Calculated properties

RbAmCO5 (space group P63/mmc), neutral Va_O center (3-fold site), 48-site supercell by N12 -> net μ_spin per cell 24 Bohr magnetons, maximum spin magnetic moment on a single atom 4.408 Bohr magnetons
cubic perovskite potassium tantalate, neutral O_i center, 40-site supercell by hybrid DFT (HSE06) -> calculated maximum bandgap in the neighbourhood of the Fermi energy 3.143 eV, calculated energy separation between the highest filled and lowest empty states 3.143 eV [lab value: undoped KTaO3 (Pm-3m): band gap = 3.5 eV (powder, diffuse reflectance)]
copper tungstate (space group P21/c), (001) facet, t_film = 5.3 Å by PBEsol+DMFT (remark: not the ground state) -> maximum PM-phase persistent d-shell moment 0.852 Bohr magnetons, highest instantaneous on-site magnetic moment of the d electrons 0.944 Bohr magnetons
RbAuSeS2 (space group C2/c), (100) facet, t_film = 9.1 Å by DFT (LDA) (remark: doubtful: the cells may differ in a second way, such as a distortion that only some of them made, so their differences needn't come from the stated change) -> CBM depth below vacuum 3.53 eV
Au8Ag3 (space group C2/m) by DFT (PBEsol) -> D(E) averaged from about 0.4 eV below to about 0.4 eV above E_F 0.275 states/eV per atom, G_H 29.98 GPa, Young's modulus (Voigt–Reuss–Hill average) 84.63 GPa, Poisson's ratio (Voigt–Reuss–Hill average) 0.411, v_L (polycrystal) 3.425 km s⁻¹, transverse acoustic velocity v_T in polycrystalline form 1.329 km s⁻¹
W2SSe3 (space group P3m1), Sb substituting for W (site 4 of 4), 1 in 12 by DFT (PBEsol) (remark: doubtful: it includes the strain energy of another functional's geometry) -> substitution energy E_sub 4.55 eV
ordered MoS1.5Te0.5 (space group C2/m), free-standing 2D crystal, 1 monolayer by SevenNet-l3i5+D3(BJ) (machine-learned potential) -> ΔH_f -0.70 eV/atom
U2Pt2In (space group P42/mnm), (100) facet, t_film = 14.8 Å by DFT (PBEsol) -> work function 3.44 eV
NiSi2P3 (space group Imm2) by DFT (r2SCAN) -> cell volume per atom 17.1 Å³/atom
Ra2ScSbO6 (space group Fm-3m) by DFT (PBEsol) -> cell volume per atom 14.3 Å³/atom
Ta2MoN3 (space group P-62m), (10-10) facet, t_film = 13.4 Å by DFT (r2SCAN) -> D(E) averaged from about 0.2 eV below to about 0.2 eV above E_F 0.468 states/eV per atom
Rb2KAt3 (space group P-3m1), neutral K vacancy, 24-atom cell by r2SCAN+D3(BJ) -> calculated maximum bandgap in the neighbourhood of the Fermi energy 3.591 eV, calculated energy separation between the highest filled and lowest empty states 0.000 eV